{"compound": "B2NAs", "space_group": "P-4m2", "method": "PBEsol", "lowest optical phonon at the zone centre (negative if imaginary) [cm⁻¹]": 304.6}
{"compound": "ZrHfO₄", "space_group": "P2₁", "method": "r2SCAN", "volume [Å³/atom]": 12}
{"compound": "ZrTi₄N₅", "space_group": "R3̄m", "system": "biaxially strained by +1.6% in the (0001) plane", "method": "MACE-MPA-0 (machine-learned potential)", "energy relative to the unstrained cell [meV/atom]": 7.131, "mean in-plane stress, positive in tension [GPa]": 6.971}
{"compound": "Sc2TaNbO8", "space_group": "P2", "system": "-2.25% uniaxial strain along [001], other dimensions held", "method": "r2SCAN", "uniaxial stress, positive in tension [GPa]": -7.285}
{"compound": "TaNb₃CB₃", "space_group": "R3m", "method": "PBE", "volume [Å³/atom]": 12}
{"compound": "LiFeS₂O₈", "space_group": "C2/m", "system": "biaxially strained by -1.5% in the (100) plane", "method": "SevenNet-l3i5 (machine-learned potential)", "volume [Å³/atom]": 12}
{"compound": "CrPCl", "space_group": "P3m1", "method": "rev-vdW-DF2", "density [g/cm³]": 3.465, "mean distance to the nearest neighbour [Å]": 2.354, "lattice constant a [Å]": 3.451, "lattice constant c [Å]": 5.502, "mean distance from the P site to its 3 nearest neighbours [Å]": 2.260}
{"compound": "PdNi₃", "space_group": "Cmmm", "system": "uniaxially strained by -1% along [001]", "method": "MEAM (force field)", "energy relative to the unstrained cell [meV/atom]": 0.839, "uniaxial stress, positive in tension [GPa]": -2.260}
{"compound": "GaAlNP", "space_group": "P3m1", "method": "PBEsol", "lattice constant a [Å]": 3.509, "lattice constant c [Å]": 11.63, "density [g/cm³]": 3.794, "mean distance to the nearest neighbour [Å]": 2.068}
{"compound": "LuFe4P12", "space_group": "Im-3", "method": "PET-OMat-S (machine-learned potential)", "shear modulus (Hill average) [GPa]": 116.5, "Young's modulus (Hill average) [GPa]": 278.1, "elastic constant C11 [GPa]": 312.8, "elastic constant C12 [GPa]": 70.93, "elastic constant C44 [GPa]": 113.5, "Poisson's ratio (Hill average)": 0.194}
{"compound": "AlBN₂", "space_group": "P3m1", "system": "uniaxially strained by -3% along [112̄0]", "method": "PBEsol", "mean electron mass [m_e]": 0.49}
{"compound": "AlB₇N₈", "space_group": "Imm2", "method": "GFN1-xTB (tight binding)", "remark": "doubtful: it relaxed to a cell whose proportions differ from the given one's by over 8%", "volume [Å³/atom]": 11}
{"compound": "CdBeSSe", "space_group": "P3m1", "method": "PBE+D3(BJ)", "calculated band gap [eV]": 1.0}
{"compound": "YSc₂InN₄", "space_group": "P2/m", "system": "uniaxially strained by -1% along [001]", "method": "PBE", "hole mass (harmonic mean over directions) [m_e]": 0.412, "energy relative to the unstrained cell [meV/atom]": 1.282, "uniaxial stress, positive in tension [GPa]": -3.020}
{"compound": "Mn2SnS4", "space_group": "Cmmm", "system": "+2.4% biaxial strain in the (001) plane, other dimensions held", "method": "PBEsol", "remark": "doubtful", "density of states within about 0.2 eV of the Fermi level [states/eV per atom]": 0.062}
{"compound": "WMo₂Ni₂", "space_group": "C2/m", "system": "uniaxially strained by -2% along [100]", "method": "PBE", "lattice constant a [Å]": 8.629, "lattice constant b [Å]": 2.643, "lattice constant c [Å]": 6.696, "density [g/cm³]": 11.84, "mean distance to the nearest neighbour [Å]": 2.569, "shortest distance from Mo to its first shell of neighbours [Å]": 2.554}
{"compound": "BaSrPb₂O₆", "space_group": "P4/mmm", "method": "MACE-MPA-0 (machine-learned potential)", "lowest optical phonon at the zone centre (negative if imaginary) [cm⁻¹]": -83.27}
{"compound": "In₅PAs₂Sb₂", "space_group": "Cm", "method": "MACE-MPA-0 (machine-learned potential)", "lowest optical phonon at the zone centre (negative if imaginary) [cm⁻¹]": 37.60}
{"compound": "RbAgI₂", "space_group": "P3̄m1", "method": "HSE03", "calculated band gap [eV]": 3.1}
{"compound": "W3Ta5", "space_group": "Cmm2", "method": "PBEsol", "volume [Å³/atom]": 17}
{"compound": "Ge₅C", "space_group": "P6̄2m", "system": "biaxially strained by +2% in the (0001) plane", "method": "PBE", "strain normal to the (0001) plane [%]": -0.292}
{"compound": "Ru₄Ge₃Si", "space_group": "R3", "system": "under biaxial strain of +2% in the (0001) plane, other dimensions fixed", "method": "HSE06@PBE", "remark": "doubtful: the step to a band edge, which was taken from another method's bands, may not hold here", "calculated band gap [eV]": 0.2}
{"compound": "FeCoPdNi", "space_group": "Pmm2", "system": "cell parameters taken from FePtPdNi", "method": "PBEsol", "density of states within about 0.4 eV of the Fermi level [states/eV per atom]": 0.973, "spin polarisation near the Fermi level [%]": -63.33, "largest spin moment on one atom [μB]": 3.155}
{"compound": "Sn₂ZrTiO₆", "space_group": "P4mm", "method": "GW (G0W0@PBE)", "calculated smallest direct gap [eV]": 3.249}
{"compound": "GdRu2Ge2", "space_group": "I4/mmm", "system": "on the lattice of GdRu2Si2", "experiment": "unstrained GdRu2Ge2 (I4/mmm): saturation moment per atom = 1.4 μB (in a saturating field, 2 K, vibrating-sample magnetometry)", "method": "PBEsol", "net moment [μB/atom]": 1.4}
{"compound": "orthorhombic Ca2Si", "space_group": "Pnma", "experiment": "a = 7.691, b = 4.817, c = 9.048 Å (powder, diffraction, on the paper's own axes), density = 2.12 g/cm³ (X-ray)", "method": "PBEsol", "lattice constant a [Å]": 7.458, "lattice constant b [Å]": 4.787, "lattice constant c [Å]": 8.933, "density [g/cm³]": 2.254, "mean distance to the nearest neighbour [Å]": 2.998, "shortest distance from Ca to its first shell of neighbours [Å]": 2.955}
{"compound": "NbP", "space_group": "P6̄m2", "method": "rSCAN", "volume [Å³/atom]": 16}
{"compound": "SrSnHfZrO6", "space_group": "R3m", "system": "-1.5% biaxial strain in the (0001) plane", "method": "PBE", "strain normal to the (0001) plane [%]": 1.345}
{"compound": "HfZr₃O₈", "space_group": "Amm2", "system": "uniaxially strained by +1.5% along [100]", "method": "PBEsol", "remark": "doubtful", "hole mass (harmonic mean over directions) [m_e]": 1.528}
{"compound": "wurtzite AlAs", "experiment": "AlAs (zincblende, F-43m): density = 3.717 g/cm³ (300 K)", "method": "LDA", "lattice constant a [Å]": 3.982, "lattice constant c [Å]": 6.549, "density [g/cm³]": 3.763, "mean distance to the nearest neighbour [Å]": 2.442}
{"compound": "CuAl2-type CrSb₂", "space_group": "I4/mcm", "system": "AFM, alternating (110) planes", "method": "LDA", "remark": "doubtful: it includes the strain energy of another functional's geometry", "energy relative to the ferromagnetic start [meV per Cr atom]": 7.99}
{"compound": "Ca₄PSbO", "space_group": "I4mm", "method": "MACE-MPA-0 (machine-learned potential)", "volume [Å³/atom]": 25}